DFT results

[r2SCAN meta-GGA] CrMoO6, sheet, +0.5% biaxial strain in its plane (remark: doubtful): EA = 7.8 eV
[r2SCAN meta-GGA] cubic CaO3Ti: ν_VRH = 0.251, polycrystalline longitudinal sound velocity = 9.413 km/s, shear sound speed (polycrystalline) = 5.430 km/s, θD from the mean sound velocity = 796.8 K [experiment: CaO3Ti (orthorhombic, Pnma): longitudinal speed of sound = 8.84 km/s (polycrystal), transverse speed of sound = 5.07 km/s (polycrystal); CaO3Ti (perovskite, Pnma): Poisson's ratio = 0.25, Debye temperature = 750 K (from elastic constants, from room-temperature mean sound velocity)]
[PET-OMAD-S (machine-learned potential)] Pd5B [I4/mmm], -2.4% uniaxial strain along [110]: energy difference ΔE with respect to the unstrained lattice = 4.447 meV atom⁻¹, uniaxial stress σ (positive in tension) = -4.042 GPa
[DFT (PBEsol)] D03-ordered AlFe3: minimum optical phonon frequency ω_min at the Γ point (imaginary modes negative) = 217.6 cm-1
[DFT (PBE)] ordered PbZr0.5Ti0.5O3 [#38], +2.25% (001) biaxial strain, out-of-plane dimension fixed: calculated minimum direct band gap = 2.244 eV
[WC] ordered BiIn0.5Ga0.5O3 [#187]: calculated minimum direct band gap = 1.845 eV
[DFT (PBE)] hcp La [#194], +1% (0001) biaxial strain: D(E) averaged from about 0.2 eV below to about 0.2 eV above EF = 2.053 states/eV per atom, avg. Fermi velocity vF = 3.256 10⁵ m/s, average in-plane stress (tensile positive) = 0.454 GPa
[PET-OMat-S (machine-learned potential)] C3Hf4N [#221]: shear modulus (VRH average) = 183.8 GPa, Hill-averaged Young's modulus = 441.5 GPa, single-crystal elastic constant C11 = 523.3 GPa, single-crystal elastic constant C12 = 107.5 GPa, single-crystal elastic constant C44 = 169.3 GPa
[HSE06 hybrid DFT] Ba2SbF [P4/mmm] (remark: doubtful: the step to a band edge, which was taken from another method's bands, may not hold here): calculated bandgap energy = 0.0 eV
[PET-OMat-S (machine-learned potential)] rhombohedral FeLaO3: volume = 13 Å^3/atom [experiment: FeLaO3 (Pnma): volume = 12.14 Å³/atom (275 K, diffraction)]
[DFT (PBEsol)] MoSeTe, isolated sheet: lattice parameter a = 3.305 angstrom, unit-cell parameter b = 6.005 angstrom, average nearest-neighbour interatomic distance = 2.615 angstrom, thickness d from the bottommost to the topmost atom = 4.152 angstrom
[DFT-LDA] rock-salt HfN [#225]: D(E) averaged from about 0.2 eV below to about 0.2 eV above EF = 0.298 states/eV per atom, avg. Fermi velocity vF = 11.14 10⁵ m/s
[PET-OMat-S (machine-learned potential)] CoIrMn2 [#12] (remark: not the ground state): volume = 12 Å^3/atom
[HSEsol] Ti2N2O [Cmc21], +3.6% shear strain between [100] and [001]: calculated minimum direct band gap = 3.197 eV
[MACE-MPA-0+D3(BJ) (machine-learned potential)] Al2LaO6Ti [#121] (remark: without LO-TO splitting): highest optical phonon frequency at Γ = 787 cm-1
[DFT (PBE)] ordered Cd0.5Zn0.5WO4 [#3], +0.8% uniaxial deformation along [001] (remark: doubtful): harmonic average of the effective mass of holes over crystal directions = 1.196 m_e
[r2SCAN meta-GGA] Ga2InN3 [#186], +2% uniaxial deformation along [11-20]: ⟨ε⊥⟩ = -0.527 %
[DFT (PBE)] Ga2AlP3 [I-4m2], at 2 GPa: minimum optical phonon frequency ω_min at the Γ point (imaginary modes negative) = 95.89 cm-1, average high-frequency dielectric constant = 9.597, polarization-averaged long-wavelength refractive index = 3.098
[DFT (PBEsol)] ZrNbGe2Si2 [C2]: ΔHf = -0.6 eV/atom
[DFT-LDA] Ge2SbScTe5 [#156]: volume = 27 Å^3/atom
[SevenNet-l3i5 (machine-learned potential)] AlN3Nb4 [#194]: volume = 13 Å^3/atom
[DFT (PBEsol)] Au2Bi3Ga2Sb [#6]: volume = 25 Å^3/atom
[Tersoff (force field)] ordered Ge0.7Si0.3 [#160] (remark: without LO-TO splitting): highest optical phonon frequency at Γ = 499 cm-1
[DFT (PBE)] ordered Hf0.75Zr0.25C [#65], +3% uniaxial deformation along [100]: D(E) averaged from about 0.2 eV below to about 0.2 eV above EF = 0.144 states/eV per atom